Simulation summary

| Formula | Symmetry | System | observed | Method | Remark | Result |
|---|---|---|---|---|---|---|
| ordered AlAs0.5Sb0.5(11-20) surface | P3m1, trigonal | 10.4 Å film | - | r²SCAN | - | electron affinity 3.85 eV |
| Bi3SbO2S4 | - | sheet | - | GGA-PBEsol | doubtful | electron affinity 3.62 eV |
| ordered K0.5Li1.5TlI1.5Br1.5 | Cm, monoclinic | - | - | r²SCAN | - | highest zone-centre vibration of the computed cell 219.3 cm⁻¹ |
| MoWTaS6 | - | neutral vacant S site (next to 1 Ta and 2 W) in a sheet, 27-atom cell | - | GGA-PBEsol | - | density of states within about 0.4 eV of the Fermi level 0.435 states/eV per atom |
| Cd2HgS2Se | P3m1 | Cl substituting for S (next to 3 Cd and 1 Hg), 1 in 12 | - | GGA-PBE | - | computed gap between filled and empty levels 0.000 eV |
| n = 3 Ruddlesden–Popper Ti3Sr4O10 | - | substitutional N on the O site (site 1 of 4), 10% N | - | revTPSS | doubtful | net spin moment of the cell 0.920 μB; largest spin moment on one atom 0.437 μB |
| AlSc2N3(001) surface | I4/mmm, tetragonal | 6.5 Å film | - | LDA | doubtful: it includes the strain energy of another functional's geometry | surface energy 1.26 J/m² |
| ordered Si0.5Ge0.5(100) surface | Pnma, orthorhombic | 9.8 Å film, hydrogen-capped | - | GGA-PBE | - | electron affinity 3.81 eV |
| WMoSi4 | Cmmm | - | - | AM05 | - | density of states within about 0.4 eV of the Fermi level 0.121 states/eV per atom |
| Al2CTe(11-20) surface | R3m, rhombohedral | 10.8 Å film | - | PBE0 | - | ionization potential 5.31 eV |
| CaSrSi(001) surface | Pnma, orthorhombic | 4.5 Å film | - | GGA-PBE | - | ionization potential 0.98 eV |
| BaFe2S3 | Cmcm | - | volume = 21.70 Å³/atom (diffraction) | SevenNet-l3i5 (machine-learned potential) | - | volume 20.3 Å³ per atom |
| WC-type niobium mononitride(11-20) surface | - | 10.2 Å film | - | optB88-vdW | doubtful: it includes the strain energy of another functional's geometry | surface energy 3.24 J/m² |
| CuCrSe2 | R3m | neutral Se vacancy (6-fold site), 28-atom cell | - | LDA | - | density of states within about 0.4 eV of the Fermi level 0.262 states/eV per atom; spin polarisation near the Fermi level 53.50 %; net spin moment of the cell 21 μB; largest spin moment on one atom 2.741 μB |
| MnFeAl2F10 | C2/m | - | - | SevenNet-l3i5 (machine-learned potential) | - | shear modulus (Hill average) 41.04 GPa; Young's modulus (Hill average) 107.3 GPa; highest zone-centre vibration of the computed cell 650.8 cm⁻¹ |
| PdIrGe(100) surface | P4/nmm, tetragonal | 9.7 Å film | - | r²SCAN | - | density of states within about 0.2 eV of the Fermi level 0.600 states/eV per atom |